Calculated properties

| Crystal | Symmetry | Case | Functional | Remark | Volume [Å³/atom] | measured |
|---|---|---|---|---|---|---|
| B8 BaO | - | -2% (11-20) biaxial strain | DFT-HSE06 | - | 20 | - |
| InAl4P5 | R3m | - | DFT-r2SCAN | - | 22 | - |
| GaP | P42/mnm | - | GFN1-xTB (tight binding) | - | 24 | GaP (F-43m): volume 20.24 Å³/atom (diffraction) |
| Li2GaAlO4 | I-4 | - | DFT-r2SCAN | - | 10 | - |
| Li4AgAu3Te4 | C2/m | - | DFT-r2SCAN | doubtful: it relaxed to a cell whose proportions differ from the given one's by over 8% | 27 | - |
| CdZn3S3Te | Cm | +3% [100] uniaxial strain | DFT-PBEsol | - | 23 | - |
| Ca2C | Fm-3m | - | DFT-HSE06 | - | 21 | - |
| BiInSb2Se6 | Cm | - | r²SCAN+D3(BJ) | - | 27 | - |
| Mo2WRh5 | Amm2 | - | DFT-HSE06 | - | 14 | - |
| Ba5CaSr3Mg3 | Cmm2 | - | PET-MAD-S 1.6 (machine-learned potential) | - | 50 | - |
| Ca3MgTe4 | P-43m | - | PET-OMat-S (machine-learned potential) | - | 42 | - |
| GaAl2N3 | I4/mmm | -1.6% (001) biaxial strain | PET-OMAD-S (machine-learned potential) | - | 9 | - |